First-principles data

[rMS-RPBEl] ordered Sn0.5Ge0.25Si0.25 (No. 25), uniaxial strain ∥ [010]: -2.25%: volume = 27.8 Å³ per atom
[PET-MAD-S 1.6 (machine-learned potential)] TiSi4C5 (No. 82): elastic constant C44 = 173.3 GPa, Poisson's ratio (Hill average) = 0.234, longitudinal speed of sound in a polycrystal = 10.61 km/s, transverse speed of sound in a polycrystal = 6.250 km/s, elastic Debye temperature = 931.7 K
[HISS] MgBeZn2Te4 (No. 160), -2.4% isotropic strain within the (10-10) plane (remark: without LO-TO splitting): highest zone-center phonon = 503 cm⁻¹
[r2SCAN meta-GGA] RhGa (No. 221), using the CoGa cell parameters: electron-phonon coupling constant λ = 0.173, electrons' mean free path at 300 K = 32.13 nm
[GGA-PBEsol] ScAl2B6 (No. 191): phonon-limited resistivity at 300 K = 10.4 μΩ cm
[r2SCAN meta-GGA] MgPb3S2Se2 (R3m): lowest optical phonon at the zone centre (negative if imaginary) = 36.50 cm⁻¹
[r2SCAN meta-GGA] MgOF (C2/m) (remark: without LO-TO splitting): highest zone-center phonon = 996 cm⁻¹
[MACE-MPA-0 (machine-learned potential)] In3AlP3As (Amm2): volume = 25.7 Å³ per atom
[r2SCAN meta-GGA] silicon(IV) oxide (No. 141) (remark: without LO-TO splitting): highest zone-center phonon = 947 cm⁻¹; vs lab value: SiO2 (P42/mnm): highest zone-centre phonon = 966.2 cm⁻¹ (Raman)
[MACE-MPA-0+D3(BJ) (machine-learned potential)] stannite-type Cu2CdGeTe4, external pressure of 1 GPa: volume = 27.9 Å³ per atom
[r2SCAN meta-GGA] HfGaAl2 (No. 123): density of states within about 0.2 eV of the Fermi level = 0.426 states/eV per atom, Drude plasma energy (mean over directions) = 7.444 eV, Drude plasma energy (in the basal plane) = 7.429 eV, Drude plasma energy (along c) = 7.474 eV, resistivity times mean free path, ρλ (mean over directions) = 8.782 10⁻¹⁶ Ω m², resistivity times mean free path, ρλ (in the basal plane) = 8.720 10⁻¹⁶ Ω m²
[PBEsol+SOC] ZrAg5O3 (No. 157): density of states within about 0.2 eV of the Fermi level = 0.153 states/eV per atom
[MACE-MPA-0+D3(BJ) (machine-learned potential)] CaO4Br2 (Ccce): formation energy = -1.10 eV per atom
[SevenNet-l3i5 (machine-learned potential)] Pd2Ni (No. 139) (remark: doubtful: it relaxed to a cell whose proportions differ from the given one's by over 8%): formation energy = 0.04 eV per atom
[GGA-PBEsol] La2Sc2Sn2N (No. 139): bulk modulus = 77 GPa
[rVV10] Tl2H2I3Br (No. 42): theoretical band gap = 1.64 eV
[GGA-PBEsol] Hg4ZnS2Te3 (R3m), on the lattice of Cd4ZnS2Te3: lowest optical phonon at the zone centre (negative if imaginary) = 14.72 cm⁻¹
[HSEsol] NbAu4 (No. 87), uniaxial strain ∥ [001]: -2.4%: volume = 16.7 Å³ per atom
[LAK] Ba2MgSe3 (Immm): theoretical band gap = 2.55 eV
[MACE-MPA-0 (machine-learned potential)] ZrZnCu (No. 187): volume = 16.5 Å³ per atom
[GGA-PBEsol] delafossite silver indium oxide (No. 166), uniaxial strain ∥ [1-100]: +2.4%: lowest optical phonon at the zone centre (negative if imaginary) = 84.23 cm⁻¹
[r2SCAN+rVV10] LaCoBN (No. 129) (remark: doubtful: the average over energy may be far from the value at the Fermi level itself, and can even change the other way): density of states within about 0.2 eV of the Fermi level = 0.221 states/eV per atom
[GGA-PBEsol] CuHg2GaTe2S2 (No. 1): bulk modulus = 58 GPa
[MS-PBEl] Rb2TeO2F4 (No. 87), uniaxial strain ∥ [001]: -0.8%: volume = 21.4 Å³ per atom